When P2SeS4 (space group I-4) is calculated with r²SCAN, the density is 2.54 g/cm³, the energy above competing phases is 74 meV/atom and the cohesive energy is 3.14 eV/atom. We ran r2SCAN+DMFT at 600 K with a fixed double counting on Fe3Co3Si2 (space group R3m) and found that its magnetic ions' share of the states at the poorer edge of the gap by DMFT, taken as 0 if there is no gap or a wide band sets it is 0.00 % and its mean lasting moment of the Fe atoms by DMFT is 1.85 μB. When Sc2Te3 (space group P21/m) is calculated with r2SCAN+rVV10, the formation energy is -1.43 eV per atom. When Pd3B2 (space group Pmn21) is calculated with r²SCAN, the net magnetic moment is 0.00 μB per atom. We ran r2SCAN+rVV10 on WAsO4 (space group Pmc21) and found that its net magnetic moment is 0.00 μB per atom. We ran r²SCAN on KLaAg6Sc3SbO12 (space group P312) and found that its computed least direct gap is 1.78 eV. We ran r²SCAN on BeB4O6(OH)2 (space group P21) and found that its bulk modulus is 130 GPa. We ran PET-MAD, harmonic, on a structure that the potential relaxed and DFT didn't on HfSn3 (space group Cmmm) and found that its lowest optical phonon at Γ (negative if imaginary) by a learned potential is 28 cm⁻¹, its highest phonon at Γ without the LO shift by a learned potential is 185 cm⁻¹, its lowest phonon among the waves that double the cell (negative if imaginary) by a learned potential is 15 cm⁻¹, its most imaginary phonon (negative, or 0 if there is none) by a learned potential is 0 cm⁻¹, its top of the phonon spectrum by a learned potential is 185 cm⁻¹ and its mean phonon frequency by a learned potential is 110 cm⁻¹. We ran r²SCAN on SrAlSbO4 (space group Pnma) and found that its computed least direct gap is 3.36 eV. We ran HSE06 with spin-orbit coupling on K18BiP5 (space group Cm) and found that its computed band gap is 0.43 eV. When the (100) surface of Ta5Re2Os8Al5 (space group I4/mmm) is calculated with r²SCAN, the work function is 4.80 eV. Experiment gives DyVO4 (I41/amd) an optical gap of 3.72 eV (roughly, at an unstated temperature, by diffuse reflectance, on a polycrystal). When zircon DyVO4 is calculated with HSE (remark: 4f levels left out), the computed least direct gap is 4.48 eV. When Ni2SnRuO6 (space group R3) is calculated with r2SCAN+U+rVV10 (remark: the magnetic order is undecided), the largest atomic moment is 1.68 μB, the magnetisation is 0.06 T and the lead of parallel spins over the best other order is -60 meV per magnetic atom. When CsFeSiO4 (space group F-43m) is calculated with HSE, the computed least direct gap is 4.57 eV. We ran r2SCAN+rVV10 on Sn2MoTe5 (space group P3) and found that its density is 6.72 g/cm³, its energy above competing phases is 18 meV/atom, its cohesive energy is 3.43 eV/atom and its states at Fermi level is 0.23 per eV per atom. When SbSiTe4 (space group P-1) is calculated with r2SCAN+rVV10, the volume is 34.1 Å³ per atom.